Calculated properties

Within HSE06, Ir4Cu3Pd [C222] is found to have a calculated band-gap energy of 0.0 eV.

Within HSE06, intermetallic MgSc2Sn2 [P4/mbm, tetragonal] (remark: doubtful: it includes the strain energy of another functional's geometry) is found to have a formation energy of -0.6 eV atom⁻¹.

Within PBEsol, In on the Ga site (5-fold site) in intermetallic Ca2CuGa3Al4 [C222, orthorhombic] (1 in 9) is found to have a substitution energy E_sub of 0.6 eV.

A neutral Zr-site vacancy in lanthanum zirconium germanide LaZrGe [P4/nmm, tetragonal] (24-atom cell) was studied in LDA, where its mean density of states in a window of roughly ±0.4 eV centred on E_F equals 1.175 states/eV per atom.

C substituting for O (5-fold site) in Cd2SnO4 [Pbam] (1 in 16) was studied in r2SCAN, where its unit cell dimension a equals 5.587 angstrom, its b lattice parameter equals 10.04 angstrom, its unit cell dimension c equals 3.209 angstrom, its ⟨d⟩ from the doped site to its 5 NNs equals 2.326 angstrom and its relative change in volume per atom equals 1.385 %.

Al on the Mg site (next to 6 Mg and 8 Zn) in intermetallic Mg5PtZn4 [P4/mmm, tetragonal] (1 in 20) was studied in HSE06, where its substitution energy E_sub equals 0.3 eV.

Within PET-OMAD-S (machine-learned potential), a neutral S-site vacancy (site 3 of 5) in Pb10S9Se [C2/m, monoclinic] (40-atom cell, from the pure elements) is found to have a formation energy of 2.2 eV.

Within PBEsol, In on the Sn site in sodium tin bromide Na2SnBr4 [Cmmm, orthorhombic] (1 in 4) is found to have a substitution energy E_sub of 0.5 eV.

The (010) surface of IrPTe [Pmn21] (9.8 Å film) was studied in LDA, where its calculated band-gap energy equals 0.0 eV.

Hg2Cd3Se4Te [P1, triclinic] was studied in r2SCAN, where its calculated gap between the highest occupied and lowest unoccupied levels equals 0.139 eV.

The (010) facet of niobium carbide Nb2C [Pnma, orthorhombic] (6.1 Å film) was studied in HSE06 (remark: doubtful: it includes the strain energy of another functional's geometry), where its surface energy equals 3.4 J/m^2.

Within HLE17, a (100) film of CuBaSF (about 8 Å thick, with H for the outermost F) is found to have an electron affinity χ of 2.3 eV.

The (100) facet of silver mercury aluminum sulfide AgHg2AlS4 [I-42m, tetragonal] (11.5 Å film) was studied in HSE06, where its electron affinity χ equals 4.8 eV.

Within r2SCAN, a neutral Ga-site vacancy (site 5 of 6) in Ga6InP2As5 [Imm2, orthorhombic] (28-atom cell, from the pure elements) is found to have a formation energy of 4.2 eV.

The (001) facet of thallium chloride TlCl [Fm-3m, cubic] (12.7 Å film) was studied in MACE-MPA-0 (machine-learned potential), where its surface energy equals 0.1 J/m^2.

Zn on the Cu site in intermetallic Ag3Cu [P-6m2, hexagonal] (1 in 9) was studied in PBEsol, where its substitution energy E_sub equals -0.5 eV.

The (10-10) facet of silver aluminum sulfide AgAlS2 [R-3m, rhombohedral] (10.1 Å film) was studied in PBEsol, where its E_vac − E_F equals 5.4 eV.

Li on the Hg site in cadmium mercury zinc telluride Cd2HgZnTe4 [R3m, rhombohedral] (1 in 4) was studied in HSE06, where its calculated largest eigenvalue gap in the neighborhood of the Fermi level equals 1.288 eV and its calculated gap between the highest occupied and lowest unoccupied levels equals 0.000 eV.

The (010) surface of Cd3HgSeTe3 [Cm] (11.3 Å film) was studied in HSE06, where its ionization energy equals 5.7 eV.

intermetallic MgHfBi [Fmmm, orthorhombic] was studied in WC, where its mean density of states in a window of roughly ±0.4 eV centred on E_F equals 0.457 states/eV per atom.

A sheet of WMoS3Se [Pmn21] (1 layer) was studied in r2SCAN+D3(BJ) (remark: doubtful), where its hole conductivity effective mass (directional harmonic mean) equals 0.489 m_0.

Al on the In site in copper indium gallium telluride Cu2InGaTe4 [I-42m, tetragonal] (1 in 4) was studied in HSE06, where its calculated largest eigenvalue gap in the neighborhood of the Fermi level equals 0.804 eV and its calculated gap between the highest occupied and lowest unoccupied levels equals 0.804 eV. Experimentally, Cu2InGaTe4 (alloy, I-42d) has a band gap of 1.27 eV (film, optical absorption).

S on the Se site (next to 3 Be and 1 Mg) in magnesium beryllium selenide MgBe2Se3 [Cc, monoclinic] (4.17% S) was studied in DD-RSH-CAM (remark: doubtful: the cell may not be fully relaxed), where its calculated largest eigenvalue gap in the neighborhood of the Fermi level equals 4.153 eV and its calculated gap between the highest occupied and lowest unoccupied levels equals 4.153 eV.

A neutral Fe-site vacancy in Zn2Fe2OTe3 [P2221, orthorhombic] (32-atom cell) was studied in HSE06, where its net spin magnetic moment per cell equals 3.337 μB and its maximum local spin moment equals 3.352 μB.

Within r2SCAN, an intermetallic Fe6PdNi5(010) slab [Cmmm, orthorhombic] (5.3 Å film) is found to have a calculated band-gap energy of 0.0 eV.

The (10-10) facet of scandium ruthenium germanide Sc6RuGe2 [P-62m, hexagonal] (6.2 Å film) was studied in PBEsol, where its mean density of states in a window of roughly ±0.2 eV centred on E_F equals 0.965 states/eV per atom.

an Al4InAsSb4(11-20) slab [R3m, rhombohedral] (8.7 Å film) was studied in HISS (remark: doubtful: it includes the strain energy of another functional's geometry), where its surface energy equals 0.6 J/m^2.

an intermetallic AgCu6(110) slab [Immm, orthorhombic] (6.3 Å film) was studied in SG4 (remark: doubtful: it includes the strain energy of another functional's geometry), where its surface energy equals 1.5 J/m^2.

Within DD-RSH-CAM, a neutral I-site vacancy (site 2 of 2) in LaBrI2 [P21/m, monoclinic] (32-atom cell) is found to have a calculated largest eigenvalue gap in the neighborhood of the Fermi level of 2.759 eV, a calculated gap between the highest occupied and lowest unoccupied levels of 1.196 eV, a net spin magnetic moment per cell of 1 μB and a maximum local spin moment of 0.180 μB.

the yttrium rhodium silicide Y2RhSi3 [P63/mmc, hexagonal] was studied in r2SCAN+SOC, where its mean density of states in a window of roughly ±0.4 eV centred on E_F equals 0.293 states/eV per atom.

InAsS4 [I-4, tetragonal] was studied in HSE06, where its calculated largest eigenvalue gap in the neighborhood of the Fermi level equals 3.079 eV and its calculated gap between the highest occupied and lowest unoccupied levels equals 3.079 eV.

Within TASK, the (100) facet of sodium mercury selenide Na2HgSe2 [I4/mmm, tetragonal] (10.6 Å film) is found to have an ionization energy of 3.9 eV.